Computed values

(010) triclinic VZr7Sr8O24 surface (P-1, #2) | r²SCAN | surface energy σ 1.4 J m⁻²
cubic Al8As7N (F-43m, #216) | r2SCAN+rVV10 | net magnetization 0.0 Bohr magnetons per atom
LaNiGe2 (Cmcm) | r2SCAN+rVV10 | net magnetization 0.0 Bohr magnetons per atom
(11-23) rhombohedral ordered Mg0.5Hg0.5O surface (R-3m, #166) | r2SCAN+rVV10 (remark: perhaps lowered by a distortion) | surface energy σ 0.9 J m⁻²
orthorhombic IrBi3O7 (Cmcm, #63) | r²SCAN | bulk elastic modulus 150 GPa
MnNi4Zn3 (R-3m), (01-18) surface | r²SCAN | surface energy σ 1.8 J m⁻²
rhombohedral VCrSe3 (R-3, #148), neutral Se vacancy defect, Se-rich | r2SCAN+rVV10 | defect formation enthalpy ΔH_f 2.8 eV
Gd3NbO7 (Cmcm) | r²SCAN | cell volume per atom 14 Å³ per atom
hexagonal GaInZn2O5 (P63/mmc, #194) | DD-r2SCANH with spin-orbit coupling | calculated band gap 4.0 eV; vs measured: band gap = 3.16 eV (powder, diffuse reflectance)
A15 PtMo3 (Pm-3n, #223) | r2SCAN+rVV10 | mass per unit volume 13.05 g/cc | ΔE vs. competing phases 72 meV per atom | cohesive energy 6.14 eV atom⁻¹ | total density of states (TDOS) at E_F 0.92 per eV per atom
orthorhombic Nd4PTe3 (Cmmm, #65) | r²SCAN | formation energy -1.8 eV atom⁻¹
monoclinic Zr4YN4 (C2/m, #12) | r2SCAN+rVV10 | net magnetization 0.0 Bohr magnetons per atom
Bi6IrO12 (R-3) | r²SCAN | mass per unit volume 9.44 g/cc | ΔE vs. competing phases 17 meV per atom | cohesive energy 4.07 eV atom⁻¹
rhombohedral Au6PtBa12 (R-3, #148) | r2SCAN+rVV10, for its lowest face | surface energy 0.40 J m⁻² | work function Φ 2.41 eV
tetragonal PbEu (P4/mmm, #123) | r²SCAN | formation energy -0.7 eV atom⁻¹
tetragonal GaZnCuSe3 (I-42d, #122) | r2SCAN+rVV10 | modulus of rigidity (G) 31 GPa | Young's modulus of elasticity 82 GPa
ZrAuZn2 (Cmcm), (010) surface | r²SCAN | surface energy σ 1.4 J m⁻²
monoclinic YSb3Te6 (P21/m, #11), neutral Te vacancy defect | r2SCAN+rVV10 | change in net spin moment caused by a single vacancy 0.00 μ_B
(11-1) monoclinic Ba2GeP2 surface (P21/c, #14) | r2SCAN+rVV10 (remark: about 0.4 eV more on a face of like energy) | semilocal EA 2.32 eV | ionization energy (IE) calculated with a semilocal XC functional 2.99 eV
trigonal W3Nb2Ta4 (P-3m1, #164), copper dissolved at low concentration | r²SCAN | E_sol(Cu) 0.50 eV | Cu solution enthalpy at saturation 0.53 eV | volume change per Cu solute atom -3.2 Å3 | solution enthalpy difference (at saturation minus from the element) 0.03 eV
(201) orthorhombic CuK2Cl5 surface (Pnma, #62) | r2SCAN+rVV10 (remark: perhaps lowered by a distortion) | surface energy σ 0.3 J m⁻²
(101) tetragonal In3ZnSr surface (I4mm, #107) | r²SCAN (remark: on the Sr side of (101), N next to Sr, H to In and Sr) | kinetic barrier to dissociative adsorption of NH3 gas with the r2SCAN meta-GGA 0.33 eV | energy barrier for NH3 dissociation from the molecularly adsorbed state (r²SCAN) 1.08 eV | E_TS for NH3 dissociation in r2SCAN 0.331 eV | r2SCAN energy of NH3 fragments coadsorbed on neighboring sites -0.58 eV
orthorhombic Al2Cu3Ce (Cmmm, #65) | r²SCAN | mean formation energy of a set of vacancies 1.57 eV
monoclinic In15Ag16SbSe16S16 (C2, #5) | HSEsol | mass per unit volume 5.44 g/cc | ΔE vs. competing phases 19 meV per atom